[HSE06+D3(BJ)] monoclinic PbZr₂GeS₆Se₂ (Cm) (remark: doubtful: the cell and its end members may not have kept one structure): ΔH_mix relative to ZrGeS₃Se (Cmc21) and ZrPbS₃Se (Cmc21) = 15.49 meV/atom
[r²SCAN+rVV10] orthorhombic Ni₂Ti (Cmcm), -1% [010] uniaxial strain: mean atomic volume = 12.0 Å^3/atom
[HSEsol] tetragonal Pt₈Co (I4/mmm): mean atomic volume = 14.6 Å^3/atom
[SCAN+rVV10] monoclinic CuAcF₆ (C2/m), at 5 GPa: magnetic moment per atom = 0.00 μB/atom
[r²SCAN+D3(BJ)] trigonal Sn₂AgAu₂ (P3̄m1): mean atomic volume = 22.0 Å^3/atom
[r²SCAN] tetragonal CuTa (P4/mmm): resistivity–mean free path product in the basal plane = 5.085 10⁻¹⁶ Ω m², ρλ along the c-axis = 15.48 10⁻¹⁶ Ω m²
[r²SCAN] SrPdH6 (R-3m): total (electronic + ionic) dielectric constant = 12.6
[HSE12s] orthorhombic Ca₂SiAl (Cmcm): mean atomic volume = 23.5 Å^3/atom
[r²SCAN] InAl2BP4 (R3m): mean atomic volume = 19.6 Å^3/atom
[LDA] MgCdHgSe3 (Cm): mean atomic volume = 27.2 Å^3/atom
[HSE06] monoclinic Cr₄Se₅S₃ (Cm) (remark: doubtful: a missing or small moment may come from starting with too little spin, or none): theoretical band-gap energy = 0.74 eV
[rVV10] monoclinic SnGeSeTe (P2₁/m), +1% [010] uniaxial strain (remark: without LO-TO splitting): highest optical phonon frequency at Γ = 184 cm^-1
[HSEsol+SOC] rhombohedral LaBaTe₂ (R3̄m): near-Fermi-level density of states (DOS, window half-width ≈ 0.2 eV) = 0.404 states/eV per atom, mean Fermi velocity ⟨vF⟩ = 6.329 10⁵ m/s
[GGA-PBEsol] monoclinic Hf₃SrBaS₈ (Cm): softest optical mode frequency at q = 0 (negative if unstable) = 56.74 cm^-1
[vdW-DF3-opt1] monoclinic Ti₂SnZrTe₈ (C2/m): theoretical band-gap energy = 0.00 eV
[r²SCANh] tetragonal AlGaSrS₄ (P4/nbm): theoretical band-gap energy = 4.34 eV
[r²SCAN+D3(BJ)] monoclinic VNbO₅ (P2₁/m): mean atomic volume = 12.0 Å^3/atom
[HSE06] tetragonal CuAuSrSi₂ (I4̄m2), -0.8% [001] uniaxial strain (remark: without LO-TO splitting): highest optical phonon frequency at Γ = 376 cm^-1
[GGA-PBEsol] tetragonal Sc₂Rb₂F₄Br₃Cl (I4mm), -1.5% equibiaxial strain in (001) (remark: without LO-TO splitting): highest optical phonon frequency at Γ = 603 cm^-1
[MACE-MPA-0 (machine-learned potential)] tetragonal Co₂La₂GeSi (P4mm) (remark: without LO-TO splitting): highest optical phonon frequency at Γ = 299 cm^-1
[GGA-PBEsol] LiGaSeS (I212121), +1.5% biaxial strain in the (001) plane, other dimensions held (remark: without LO-TO splitting): highest optical phonon frequency at Γ = 340 cm^-1
[SCAN] omega-phase titanium, +1.5% [0001] uniaxial strain: mean atomic volume = 17.1 Å^3/atom [experiment: unstrained Ti (P63/mmc): volume = 17.66 Å³/atom (diffraction)]
[GGA-PBEsol] monoclinic W₃Nb₂Al (P2/m): cell length a = 4.398 angstrom, b-axis lattice constant = 3.295 angstrom, unit-cell edge length c = 7.005 angstrom, calculated density = 13.15 g/cc, average nearest-neighbor distance ⟨dNN⟩ = 2.727 angstrom, average bond length from W to its 8 closest atoms = 2.757 angstrom
[PET-OMAD-S (machine-learned potential)] hexagonal Zn₅Au (P6̄2m): mean atomic volume = 14.2 Å^3/atom
[LDA] BaIn2P2 (R-3m): mean atomic volume = 26.5 Å^3/atom [experiment: BaIn2P2 (P21/m): volume = 26.92 Å³/atom (90 K, diffraction)]
[r²SCAN] PdAl (R-3m): elastic stiffness coefficient c33 = 289.7 GPa, elastic stiffness coefficient c44 = 46.99 GPa, highest Γ-point phonon frequency of the simulation cell = 279.7 cm^-1, Poisson's ratio (Voigt–Reuss–Hill average) = 0.359, polycrystalline longitudinal elastic wave velocity vl = 5.595 km/s, shear sound speed (polycrystalline) = 2.624 km/s
[GFN1-xTB (tight binding)] rhombohedral GeSi₇C₂ (R3m): mean atomic volume = 17.9 Å^3/atom
[LC-ωPBE+SOC] rhombohedral Ag₃K₃P₂ (R3̄m): theoretical band-gap energy = 5.64 eV
[LDA] cubic RhTiP (F4̄3m): Poisson's ratio (Voigt–Reuss–Hill average) = 0.352, polycrystalline longitudinal elastic wave velocity vl = 6.562 km/s, shear sound speed (polycrystalline) = 3.132 km/s, Debye temperature (elastic) = 424.1 K
[HSE06] monoclinic AgNaGe₂H₆ (Pm): theoretical lowest direct band-gap energy E_dir = 2.861 eV
[RS-DDH] rhombohedral F (elemental fluorine) (R3̄m), at 4.5 GPa: theoretical band-gap energy = 8.76 eV
[HSE06] orthorhombic NiMgO₂ (Pmmm), -1.5% [001] uniaxial strain: theoretical band-gap energy = 4.70 eV